Computed values

orthorhombic Pd$_{5}$Si (palladium silicide) [Cmcm, No. 63], point defect $\mathrm{Va_{Pd}}^{0}$ (next to 12 Pd), supercell size: 36 atoms by HSEsol => density of states within about 0.4 eV of the Fermi level 0.446 states/eV per atom
monoclinic Ta$_{5}$Nb$_{2}$MoC$_{8}$ (tantalum niobium molybdenum carbide) [C2/m, No. 12], point defect $\mathrm{Ti_{Ta}}$ (site 1 of 4), 1 out of 10 by LDA (remark: doubtful: it includes the strain energy of another functional's geometry) => substitution energy -0.89 eV
orthorhombic Nb-Ta-Mo-Ti compound Nb$_{6}$Ta$_{3}$Mo$_{2}$Ti [Immm, No. 71] by MACE-MPA-0 (machine-learned potential) => bulk modulus 184 GPa
triclinic Ca$_{2}$Au$_{4}$SO$_{7}$ [P1, No. 1], dopant pair: middle by vdW-DF3-opt1 (remark: doubtful: it includes the strain energy of another functional's geometry) => interaction energy of the pair (negative for attraction) -0.042 eV
trigonal Ti$_{2}$SiMoC$_{4}$ [P3m1, No. 156], point defect $\mathrm{Va_{Ti}}^{0}$ (site 2 of 4), 48-atom supercell, elemental reference states by PBEsol => formation energy 6.33 eV
tetragonal SrCuSF [P4/nmm, No. 129] by HISS => theoretical band gap 3.40 eV; vs experiment: band gap 3.1 eV
monoclinic CsZnI$_{3}$ (cesium zinc iodide) [C2/m, No. 12], (110)-oriented surface, film thickness 8.2 Å by PBEsol => electron affinity 2.43 eV
Ti2IrO5 [C2/m] by PBEsol => density of states within about 0.4 eV of the Fermi level 0.316 states/eV per atom, spin polarisation near the Fermi level 2.69 %, largest spin moment on one atom 0.135 μB